Computed values

Ba2ZnWO6 (Fm-3m), at 2 GPa by PBEsol (remark: without LO-TO splitting) => highest Γ-point phonon frequency 822 1/cm [lab value: Ba2ZnWO6 (Fm-3m) at ambient pressure: highest zone-centre phonon = 822 cm⁻¹ (powder, Raman)]
AlB₂N₂P (P3m1), -0.75% isotropic strain within the (0001) plane by LDA => atomic volume 9.2 A^3/atom
Nb₆GaSn (Pm3̄) by PBE (remark: doubtful: it includes the strain energy of another functional's geometry) => mixing energy relative to Nb₃Sn and Nb₃Ga in the Pm3̄n structure 14.45 meV atom⁻¹
cubic BN, +2% isotropic strain within the (001) plane by SevenNet-l3i5 (machine-learned potential) => E(ε) − E(0) 10.23 meV atom⁻¹, mean biaxial stress (tension positive) 13.57 GPa
B1 TaC by r2SCAN => density of states N(E) averaged over approximately E_F ± 0.2 eV 0.302 states/eV per atom, avg. Fermi velocity v_F 10.00 10⁵ m/s, direction-averaged Drude plasma frequency 8.432 eV, mean ρ_0 × λ over crystal directions 7.006 10⁻¹⁶ Ω m² [lab value: plasma energy = 7.9 eV (fit to optical phase data)]
Al4P3As (P-4m2) by r2SCAN => CBM effective mass 0.31 m₀
TaP (I4₁md) by PET-OMAD-S (machine-learned potential) => single-crystal elastic constant C44 106.4 GPa, ν_VRH 0.272, aggregate compressional wave velocity V_P 5.519 km s⁻¹, polycrystalline shear wave velocity 3.088 km s⁻¹, Debye temperature Θ_D from the average sound velocity 410.9 K
MgGeN2 (P3m1), +3% biaxial strain in the (0001) plane, other dimensions held by r2SCAN (remark: doubtful: the gap is so narrow that the bands may be inverted) => CBM effective mass 0.09 m₀